Mn3Au5 [Cmmm], at 6 GPa | HSE | calculated band gap 0.00 eV
Mo₃AlC₂ MAX phase, on the lattice of Mo3GaC2 | TPSS | calculated band gap 0.00 eV
MgGeO₃ ilmenite, -0.5% uniaxial strain along [0001] | HSE | calculated band gap 6.03 eV [experiment: unstrained MgGeO3 (Pbca): optical gap 5.68 eV (polycrystal, 295 K, diffuse reflectance)]
C2 Nb1 W1 [Pmm2], +1% uniaxial strain along [100] | GGA-PBEsol | calculated band gap 0.00 eV
Ag2 Co2 Cu1 [I4mm] | r²SCAN (remark: doubtful: it relaxed to a cell whose proportions differ from the given one's by over 8%) | calculated band gap 0.00 eV
Pb3 Se1 Te2 [C2/c] | HSE | calculated band gap 1.02 eV
Cr1 Cs2 F6 Rb1 [Fm3̄m] | r²SCAN | calculated band gap 3.71 eV
BaSrO4 [C2/m], at 16 GPa | evGW@r2SCAN | calculated band gap 5.13 eV
La2GeI2 [R-3m], at 2 GPa | rev-vdW-DF2 | calculated band gap 0.26 eV
Hg5 Pb1 S3 Se3 [P3m1] | HSEsol | calculated band gap 0.44 eV
UIr3B2 [P6/mmm], +1% uniaxial strain along [0001] | r²SCAN | calculated band gap 0.00 eV [experiment: unstrained UIr3B2 (phase not stated): band gap 0 eV (a metal, no gap)]
RbNiO6I [P312], at 4.5 GPa | r²SCAN | calculated band gap 1.74 eV
F4 Pt1 [I4₁md] | DD-RSH-CAM | calculated band gap 5.42 eV
C₁₀H₈Cl₂CuI₂N₂ [P1̄], +1.5% uniaxial strain along [100] | HSEsol | calculated band gap 2.88 eV
Nb4Mo8IrRh3 [Cm], +3% biaxial strain in the (001) plane, other dimensions held | HSE | calculated band gap 0.00 eV
Ag1 Cu4 Pd1 [F4̄3m] | HSE | calculated band gap 0.00 eV